Computed values

1. ZnHgSn2As4 (I-4): GGA-PBEsol E_form -0.07 eV per atom
2. Mg3Te2S (Cc), -1.5% biaxial strain in the (001) plane: r²SCAN lowest zone-centre optic mode frequency (negative when imaginary) 45.27 1/cm, mean high-frequency relative permittivity 4.715, mean long-wavelength refractive index 2.171
3. Cd2Zn3S2Se3 (R3m), +2% biaxial strain in the (11-20) plane, other dimensions held: r²SCAN (remark: without LO-TO splitting) maximum zone-center phonon frequency (no LO-TO splitting) 306 1/cm
4. calcium gold magnesium silicide CaAuMgSi₂ (I4̄m2, #119): HSE density of electronic states g(E) within roughly 0.2 eV on either side of the Fermi level 0.165 states/eV per atom, Voigt–Reuss–Hill shear modulus 48.18 GPa, Hill-averaged Young's modulus 119.7 GPa, elastic stiffness coefficient c11 129.2 GPa, elastic stiffness coefficient c12 44.53 GPa, elastic stiffness coefficient c13 48.31 GPa
5. 8H-SiC (P63mc), -0.5% biaxial strain in the (0001) plane: PET-OMat-S (machine-learned potential) V/N 10.4 A^3/atom; vs experiment: unstrained SiC (8-layer polytype, P63mc): volume 10.34 Å³/atom (diffraction)
6. titanium indium silicide Ti₃InSi₂ (P4/mmm, #123), constrained to the Ti₃InAl₂ lattice: GGA-PBEsol c-axis resistivity scaling figure of merit (ρ0λ) 31.99 10⁻¹⁶ Ω m²
7. ZrCuSi2 (P4/nmm), on the lattice of ZrCuGe2: HSE lowest zone-centre optic mode frequency (negative when imaginary) 128.8 1/cm
8. L12 MnNi₃ (Pm3̄m, #221), +1% [110] uniaxial strain: TPSS calculated energy gap 0.00 eV; vs experiment: unstrained MnNi3 (ordered fcc, Pm-3m): band gap 0 eV (metallic, no gap)